Calculated properties

As measured, La2Co3 (Cmce) has a volume of 19.59 Å³/atom (diffraction).
Q: What does r²SCAN give for La₂Co₃ in #43?
A: The atomic volume is 20.2 Å³ per atom.

Q: What does r²SCAN give for InTaF₆ in #166?
A: The atomic volume is 16.9 Å³ per atom.

Task: estimate the r²SCAN result for Sr₃Pd₂₀Ge₆ in #225.
Answer: atomic volume 17.0 Å³ per atom

Task: estimate the r²SCAN result for Ra₂Mn₃Sb₂O₂ in #139.
Answer: atomic volume 23.2 Å³ per atom

Measurements on AlTaO4 (C2/m) find a volume of 11.73 Å³/atom (diffraction).
Q: What does r²SCAN give for AlTaO4 in I41/a?
A: The atomic volume is 9.6 Å³ per atom.

Q: What does r2SCAN+U+rVV10 give for Cs2RbNiCl6 in Fm-3m?
A: The atomic volume is 30.4 Å³ per atom.

Measurements on FeAl (Pm-3m) find a volume of 12.32 Å³/atom (diffraction).
Task: estimate the r²SCAN result for FeAl in P4/mmm.
Answer: atomic volume 12.6 Å³ per atom

Task: estimate the r²SCAN result for Sc₃Am(BO₃)₄ in #5.
Answer: atomic volume 11.0 Å³ per atom

Task: estimate the r²SCAN result for Sc₂ZrAl₃ in #74.
Answer: atomic volume 19.3 Å³ per atom

Task: estimate the r2SCAN+rVV10 result for Rb2Li2CeTe4 in C2/m.
Answer: atomic volume 33.5 Å³ per atom

Q: What does r²SCAN give for Ca3Pt2Si4 in C2/m?
A: The atomic volume is 21.0 Å³ per atom.

Task: estimate the r²SCAN result for Cu₅Ag in #65.
Answer: atomic volume 12.4 Å³ per atom